{"compound": "ordered Si0.5Ge0.5", "space_group": "P-6m2", "method": "HSE06", "volume [Å³/atom]": 21.3}
{"compound": "C15 NbCr2", "space_group": "Fd-3m", "method": "MS-B86bl", "volume [Å³/atom]": 13.6, "expt.": "volume 14.13 Å³/atom (diffraction)"}
{"compound": "Zn2SiO4", "space_group": "Cmc2_1", "method": "SevenNet-0+D3(BJ) (machine-learned potential)", "volume [Å³/atom]": 9.1, "expt.": "Zn2SiO4 (R-3): volume 12.46 Å³/atom (diffraction)"}
{"compound": "Ca3AsBr3", "space_group": "Pm-3m", "method": "optB88-vdW", "volume [Å³/atom]": 29.3}